In experiments on unstrained BaZrO3 (cubic perovskite, Pm-3m), the smallest direct gap is 4.89 eV (UV-visible transmittance). According to optB86b-vdW, BaZrO3 (I4/mcm) (+2.25% shear strain between [110] and [001]) has a calculated lowest direct bandgap of 3.191 eV.
According to HSE06 hybrid DFT, Ba2Hg4Si3GeO14 (Pm) has a calculated lowest direct bandgap of 2.582 eV.
At the DSH level, SiCl2F3I (Cmce) (at 2 GPa) shows a calculated lowest direct bandgap of 5.320 eV.
At the PBE0 level, FeGa2 (Fddd) shows a calculated lowest direct bandgap of 1.793 eV.
Experiment gives ZnGeAs2 (chalcopyrite, I-42d) at ambient pressure a band gap of 1.15 eV (at Γ). At the HSE06 hybrid DFT level, chalcopyrite zinc germanium diarsenide (at 2 GPa) shows a calculated lowest direct bandgap of 1.217 eV.
At the HSE06 hybrid DFT level, LiZrIrSi (F-43m) shows a calculated lowest direct bandgap of 2.805 eV.
According to GW (G₀W₀@r2SCAN), ordered HgTe0.5S0.5 (P1) (+2.4% uniaxial strain along [100]) has a calculated lowest direct bandgap of 1.499 eV.
At the DD-RSH-CAM level, SrZrO3 (R-3) shows a calculated lowest direct bandgap of 7.663 eV.
At the HSE06 hybrid DFT level, H4Hg2N2BrCl (Pmm2) (-1.2% biaxial strain in the (001) plane) shows a calculated lowest direct bandgap of 3.709 eV, a hole conductivity effective mass (directional harmonic mean) of 0.823 m₀, a total energy per atom referenced to zero strain of 0.823 meV atom⁻¹ and a mean in-plane stress (negative in compression) of -0.584 GPa.
When unstrained SnS2 (CdI2 type (C6), P-3m1) is measured, the smallest direct gap is 2.88 eV (direct transition, optical absorption). At the DD-r2SCANH level, 4H-stannic sulfide (+2% uniaxial strain along [11-20]) shows a calculated lowest direct bandgap of 2.737 eV and a median photon energy of the optical transitions of 6.854 eV.
According to HSE06 hybrid DFT, In2AlGaSe4 (P1) has a calculated lowest direct bandgap of 1.347 eV.
At the DFT-LDA level, KAg2AsCl6 (R-3) shows a calculated lowest direct bandgap of 2.783 eV.
Measurements on unstrained SiC (cubic, F-43m) find a smallest direct gap of 6.0 eV (300 K). At the mBJ level, 15R-SiC (R3m) (-0.8% uniaxial strain along [1-100]) shows a calculated lowest direct bandgap of 4.237 eV.
According to HSE06 hybrid DFT, ordered Hg0.25Zn0.75S0.25Se0.75 (Cm) (+2.4% biaxial strain in the (001) plane, other dimensions held) has a calculated lowest direct bandgap of 1.464 eV.
According to HSE06@PBE, K2PtBr6 (dipotassium hexabromoplatinate) (P4/mnc) (+0.75% biaxial strain in the (001) plane) has a calculated lowest direct bandgap of 2.378 eV.
According to EV93, InGa3Al4N8 (P3m1) has a calculated lowest direct bandgap of 1.663 eV.